Q: What does HSE06@PBE give for hexagonal CsMgCl3 [P63/mmc] (-3.6% biaxial strain in the (0001) plane, other dimensions held)?
A: The calculated lowest direct band-gap energy E_dir is 6.679 eV.
Measurements on unstrained CsMgCl3 (P63/mmc) find a band gap of 8.5 eV.

Q: What does DFT-r2SCAN give for Al3GaIn2P3As3 [Cm, #8]?
A: The unit-cell parameter a is 7.000 angstrom, the b-axis length is 12.13 angstrom, the cell length c is 6.980 angstrom, the density is 4.148 g/cm³, the mean distance to the closest neighbouring atom is 2.417 angstrom and the conventional-cell β is 109.5 degrees.

Task: estimate the DFT-PBE result for intermetallic Al2Mo [Fm-3m, #225].
Answer: mean atomic volume 19 Å^3/atom

Task: estimate the PBE+D3(BJ) result for AlB2As3 [P-6m2, #187] (under an applied pressure of 6 GPa).
Answer: relative change in volume ΔV/V_0 -9.360 %